Ca2Ga2Al5 in P4/mmm, neutral Al vacancy (12-fold site), 36-atom cell; HSE12s; average DOS within approximately ±0.4 eV of the Fermi level 0.287 states/eV per atom
potassium thallium tantalum selenide (KTl₂TaSe₄) in I4̄2m; GGA-PBEsol; formation enthalpy -0.70 eV atom⁻¹
sodium silver chloride (Na₂AgCl₃) in Immm, (001) facet, 11.7 Å film; mBEEF; ionization potential 5.57 eV
Sr8SnPbO12 in R-3; GGA-PBEsol; electron effective mass 0.42 m₀
tungsten molybdenum oxide (WMo₂O₈) in P3̄m1; HSE; average DOS within approximately ±0.4 eV of the Fermi level 0.204 states/eV per atom
rubidium hafnium telluride (Rb₄HfTe₄) in I4̄2m, substitutional phosphorus impurity at the tellurium site, 1 in 16; DSH; computed highest occupied to lowest unoccupied eigenvalue gap 2.198 eV; total spin moment m_s of the cell 1 Bohr magnetons; largest on-site spin moment 0.455 Bohr magnetons
theta-TaN in P-6m2, H substituting for N, 1 in 18; GGA-PBEsol; average DOS within approximately ±0.4 eV of the Fermi level 0.225 states/eV per atom
ZnSnSbBi in R3m, (112̄0) facet, 6.8 Å film; GGA-PBEsol; E_vac − E_F 4.68 eV
calcium palladium platinum germanide (CaPdPtGe₂) in I4̄m2, substitutional gold impurity at the palladium site, 1 in 5; r²SCAN; average DOS within approximately ±0.4 eV of the Fermi level 0.424 states/eV per atom
intermetallic Pt₅Sn in C2/m, (100) facet, 12.5 Å film; r²SCAN; computed band gap 0.00 eV
Sr₃Bi₂S₄Te₂ in R3̄m, substitutional cesium impurity at the strontium site (site 2 of 2), 1 in 9; HSE06+D3(BJ) (remark: doubtful); total spin moment m_s of the cell 1 Bohr magnetons
ordered Sc₀.₂Al₀.₈N in Imm2; BEEF-vdW; computed band gap 2.99 eV; vs observed: Sc0.2Al0.8N (alloy, P63mc): band gap = 5.0 eV (film, absorption edge from spectroscopic ellipsometry)
Ni3In4 in C2/m, (001) surface, 14.7 Å film; GGA-PBEsol; average DOS within approximately ±0.2 eV of the Fermi level 0.579 states/eV per atom
Ti3InN2 in P63/mmc, neutral Ti interstitial, 48-atom cell; r2SCAN+D3(BJ); average DOS within approximately ±0.4 eV of the Fermi level 0.505 states/eV per atom
ScGeBiTe₄ in R3m; HSE; computed band gap 1.06 eV
SrNiZnGe2 in F222; PBEsol+DMFT; computed band gap 0.00 eV
Ti2IrPtCu2Al2 in P-4m2; r2SCAN+rVV10; average DOS within approximately ±0.4 eV of the Fermi level 0.499 states/eV per atom
ordered In₀.₂₅Al₀.₇₅Sb₀.₅As₀.₅ in P1; r2SCAN+SOC; computed band gap 0.72 eV
PbSO in P2₁3; GGA-PBEsol (remark: doubtful: the cell and its end members may not have kept one structure); ΔH_mix relative to PbO₂ (Pa3̄) and PbS₂ (Pa3̄) 237.7 meV per atom
yttrium nickel germanide (YNiGe) in Pnma, neutral nickel-on-germanium antisite, 24-atom cell, from the pure elements; r²SCAN; formation enthalpy 1.96 eV
intermetallic Co₂NiAg in P4mm, (110) facet, 5.5 Å film; AM05 (remark: doubtful: it includes the strain energy of another functional's geometry); surface energy σ 2.24 J/m²
intermetallic Sr₃Ir₂Ga₄ in C2/m; r²SCAN; bulk modulus K 53 GPa
magnesium platinum silicide (Mg₂Pt₃Si) in R3̄m, substitutional calcium impurity at the magnesium site, 1 in 8; r²SCAN; a 5.450 Å; lattice parameter c 11.38 Å; average distance from the impurity site to the 16 nearest atoms 3.117 Å; per-atom volume change ΔV/V_0 1.567 %
Sr3Sn2O7 in Cmcm; MACE-MPA-0 (machine-learned potential); formation enthalpy -2.47 eV atom⁻¹